Calculated properties

[r2SCAN+D3(BJ)-ATM] monoclinic LiH4PCO3 [P2_1/c, #14], -2.4% uniaxial strain parallel to [010]: average volume per atom = 9.6 Å³ per atom [experiment: unstrained LiH4PCO3 (P21/c): volume 9.95 Å³/atom (85 K, diffraction)]
[PET-OMat-S (machine-learned potential)] tetragonal AgCuCdSiTe4 [I-4, #82], (001)-plane biaxial strain: +1.6%: average volume per atom = 30.7 Å³ per atom
[PBEsol] orthorhombic MnFeCo2Pt4 [Pmm2, #25]: average volume per atom = 13.3 Å³ per atom
[rVV10] tetragonal CH4As2O [P-42_1m, #113], P = 3 GPa: average volume per atom = 13.2 Å³ per atom
[HSE06] rhombohedral Ba2SrP2O8 [R-3m, #166]: average volume per atom = 14.2 Å³ per atom
[SevenNet-l3i5 (machine-learned potential)] CsBrF2 [R-3m] (remark: doubtful: it relaxed to a cell whose proportions differ from the given one's by over 8%): average volume per atom = 31.8 Å³ per atom
[r2SCAN] monoclinic HfTi3Se8 [C2/m, #12], (001)-plane biaxial strain: +1.5%: average volume per atom = 23.2 Å³ per atom
[PET-MAD-S 1.6 (machine-learned potential)] hexagonal ZnTe [P6_3/mmc, #194], NiAs-type input structure: average volume per atom = 23.9 Å³ per atom [experiment: ZnTe (F-43m): volume 28.22 Å³/atom (diffraction)]
[LDA] CO2 [P42/mnm], started as P42/mnm: average volume per atom = 12.2 Å³ per atom [experiment: CO2 (Pa-3): volume 14.82 Å³/atom (150 K, diffraction)]
[PBEsol] tetragonal RuPtCoAl3 [P4mm, #99]: average volume per atom = 12.9 Å³ per atom
[rev-vdW-DF2] trigonal Ti2SnPtS8 [P3m1, #156]: average volume per atom = 20.0 Å³ per atom
[r2SCAN] CdBe3S3Se [Amm2]: average volume per atom = 17.8 Å³ per atom